AlIn$_{5}$P$_{6}$ (space group Pm), (001) biaxial strain, ε = +2% by mBJ → hole effective mass m$_{h}$* harmonically averaged over directions 0.281 mₑ
α-tungsten semicarbide (space group P$\bar{3}$m1) by r2SCAN+SOC → theoretical energy band gap 0.00 eV; vs experiment: W2C (orthorhombic, Pbcn): band gap = 0 eV (metallic, no gap)
Co$_{2}$PtSnO$_{4}$ (space group C2/m) by PBEsol → d$_{min}$(Co–first shell) 1.874 Å, distance from Co to its farthest first-shell neighbor 1.916 Å
ordered K$_{0.5}$Li$_{0.5}$Te (space group P6$_{3}$/mmc), pressure: 1.5 GPa by PBE+D4 → min. optical phonon freq. at Γ (imag. as negative) -44.40 cm⁻¹
Mg$_{4}$As$_{2}$S (space group P$\bar{6}$m2) by r2SCAN → m$_{e}$* 0.19 mₑ
Nb$_{2}$LiNaO$_{6}$ (space group R3) by PBE → V/N 11.8 Å³ per atom
MoS2, sheet, -2.4% biaxial strain in its plane by PBE → hole effective mass m$_{h}$* harmonically averaged over directions 0.613 mₑ, energy relative to the unstrained structure 18.90 meV/atom, average in-plane stress σ$_{2D}$ (+ tensile, − compressive) -4.355 N/m
iron platinum (space group P$\bar{6}$m2) by PET-OMat-S (machine-learned potential) → V/N 14.0 Å³ per atom; vs experiment: FePt (P4/mmm): volume = 13.70 Å³/atom (diffraction)
rock-salt TiN (space group Fm-3m) by PBEsol (remark: without LO-TO splitting) → ω$_{max}$(Γ) 536 cm⁻¹
SbGaSe$_{2}$Te (space group R3m) by r2SCAN+D3(BJ)-ATM → ΔH$_{f}$ -0.31 eV atom⁻¹
ZnNiO$_{2}$ (space group P$\bar{4}$m2) by PBE (remark: not the ground state) → theoretical energy band gap 0.00 eV
AlSc4InN6 (space group C2/m) by r2SCAN → average nearest-neighbor distance at the 6-coordinate Al site 2.145 Å
hcp Ni (space group P63/mmc) by WC+SOC (remark: doubtful) → mean Fermi speed 1.980 10⁵ m/s
vacancy-ordered double perovskite cesium tin(IV) chloride by WC → theoretical energy band gap 2.58 eV; vs experiment: optical gap = 4.89 eV (powder, diffuse reflectance)
In3GaN4 (space group Pm), +1.5% biaxial strain in the (001) plane by LDA → energy relative to the unstrained structure 4.622 meV/atom, mean in-plane stress σ$_{∥}$ (positive = tensile) 3.846 GPa
LiMn (space group Pm$\bar{3}$m) by MACE-MPA-0 (machine-learned potential) (remark: not the ground state; without LO-TO splitting) → ω$_{max}$(Γ) 366 cm⁻¹
NbTaSe$_{5}$ (space group Pm) by MACE-MPA-0 (machine-learned potential) → min. optical phonon freq. at Γ (imag. as negative) -35.44 cm⁻¹
AlGa$_{2}$AsSb$_{2}$ (space group Imm2) by PET-OMat-S (machine-learned potential) → G$_{H}$ 31.35 GPa, VRH Young's modulus 77.73 GPa, ν$_{H}$ 0.240, Vickers hardness (empirical model) 4.734 GPa, polycrystalline longitudinal elastic wave velocity v$_{l}$ 4.353 km s⁻¹, polycrystalline shear wave velocity 2.547 km s⁻¹
SrGeN2 (space group P4/nmm) by optB88-vdW → theoretical energy band gap 0.00 eV
Ba3Zr2TiO9 (space group P4/mmm), -0.5% uniaxial strain along [110] by MACE-MPA-0 (machine-learned potential) → energy relative to the unstrained structure 0.259 meV/atom, uniaxial stress (tension positive) -1.129 GPa
Bi$_{5}$AsSe$_{3}$Te$_{3}$ (space group P3m1) by GFN1-xTB (tight binding) → V/N 27.2 Å³ per atom
MnCuK$_{2}$F$_{6}$ (space group Fm$\bar{3}$m) by LAK → net magnetization 0.40 μB/atom
Tc$_{2}$ThSi$_{2}$ (space group I4/mmm) by SevenNet-l3i5 (machine-learned potential) → V/N 17.9 Å³ per atom
In3BAl2N6 (space group Cm) by PET-OMAD-S (machine-learned potential) (remark: without LO-TO splitting) → ω$_{max}$(Γ) 1027 cm⁻¹
NbZrSn$_{2}$O$_{6}$ (space group Pmm2) by optB88-vdW → theoretical energy band gap 0.00 eV
CrHfN$_{2}$ (space group P$\bar{6}$m2), lattice fixed to that of HfTiN$_{2}$ by LDA → theoretical energy band gap 0.00 eV
zinc metasilicate (space group C2/m), +2% axial strain in the [010] direction by PBE0@PBE → theoretical smallest valence-to-conduction band gap at the same k-point 5.362 eV
Tl$_{2}$MoKF$_{6}$ (space group Fm$\bar{3}$m) by PBE → V/N 19.5 Å³ per atom; vs experiment: volume = 18.09 Å³/atom (diffraction)
SnHfS$_{2}$Se$_{2}$ (space group P3m1), (0001) biaxial strain, ε = -3% by PBE+D3(BJ) → lattice constant a 3.595 Å, cell length c 12.08 Å, D$_{calc}$ 6.375 g cm⁻³, nearest-neighbor distance averaged over all atoms 2.583 Å, d$_{min}$(S–first shell) 2.523 Å, distance from S to its farthest first-shell neighbor 2.567 Å
ordered Zr$_{0.25}$Ti$_{0.75}$Si$_{2}$ (space group Amm2), +1.5% axial strain in the [100] direction by PET-MAD-S 1.6 (machine-learned potential) → energy relative to the unstrained structure 2.226 meV/atom, uniaxial stress (tension positive) 3.226 GPa
BaB$_{2}$SnO$_{6}$ (space group R$\bar{3}$), lattice fixed to that of BaB$_{2}$TiO$_{6}$ by LDA → theoretical energy band gap 4.20 eV
In2Ga2As3Sb (space group Cm) by SevenNet-l3i5 (machine-learned potential) → min. optical phonon freq. at Γ (imag. as negative) 41.20 cm⁻¹